La2Th in P-3m1 by r2SCAN+rVV10 -> volume 34.2 Å^3/atom
LaRu3Rh3As4 in P-6m2 by LDA -> volume 15.2 Å^3/atom
KBa7Sr7Cm(O2)16 in P1 by r2SCAN -> volume 15.6 Å^3/atom
Pd8Te in I4/mmm by r2SCAN -> volume 15.6 Å^3/atom
Co2ZnGa4Ge in P42/m by rev-vdW-DF2 -> volume 17.2 Å^3/atom
Ni8Zn6SnGe in C2/m by r2SCAN -> volume 12.1 Å^3/atom
BaCrF6 in R-3m by HSE06 -> volume 14.2 Å^3/atom [experiment: volume = 13.83 Å³/atom (diffraction)]
Pm8Al3N6 in P21/m by r2SCAN -> volume 18.6 Å^3/atom
CoTaO4 in I41md by r2SCAN -> volume 10.2 Å^3/atom
Ta15W48Cu in Im-3m, without spin polarization by r2SCAN -> volume 16.2 Å^3/atom
LiInSiTe4 in P2221 by r2SCAN+rVV10 -> volume 32.9 Å^3/atom
Ti5Nb3B8C4 in R-3m, without spin polarization by r2SCAN -> volume 9.5 Å^3/atom
NaNi2AlO6 in Cc by r2SCAN+U+rVV10 -> volume 11.2 Å^3/atom
NaCu3O4 in Pm-3n by r2SCAN+U -> volume 10.0 Å^3/atom
Ac3BC2N in P2/m by r2SCAN -> volume 19.9 Å^3/atom
Ni2TiRe2TeO14 in P3 by r2SCAN+U+rVV10 -> volume 12.9 Å^3/atom
CuCrO4 in Cmcm by r2SCAN+U -> volume 11.8 Å^3/atom
strontium boroarsenate in P31 by r2SCAN -> volume 12.5 Å^3/atom
La4Ga6O15 in Ima2 by r2SCAN+rVV10 -> volume 13.4 Å^3/atom [experiment: volume = 13.54 Å³/atom (293 K, diffraction)]
AsO2 in P21 by r2SCAN+rVV10 -> volume 14.2 Å^3/atom [experiment: AsO2 (Pnma): volume = 13.63 Å³/atom (diffraction)]
Ta8W in I4/mmm by r2SCAN+rVV10 -> volume 17.6 Å^3/atom
CsScTe2 in P63/mmc by r2SCAN+rVV10 -> volume 35.4 Å^3/atom
VCrP in P-62m by PBEsol -> volume 11.6 Å^3/atom
Li2SnBr6 in P42/mnm by r2SCAN -> volume 27.4 Å^3/atom
MgNiAs in Pnma by r2SCAN+rVV10 -> volume 14.8 Å^3/atom
TaPd10Cu4 in C2/m by r2SCAN -> volume 14.3 Å^3/atom
LiScC in F-43m by r2SCAN -> volume 12.5 Å^3/atom
HfRh4Zn2 in Cmmm by r2SCAN -> volume 14.4 Å^3/atom
Sr5V3O13 in P63/m by r2SCAN+U -> volume 15.5 Å^3/atom
wurtzite aluminium phosphide in P63mc by r2SCAN+rVV10 -> volume 20.5 Å^3/atom
Sr2LaW2N6 in I4/mmm by r2SCAN -> volume 14.8 Å^3/atom
Pd2SiSe4 in I4/m by rev-vdW-DF2 -> volume 22.7 Å^3/atom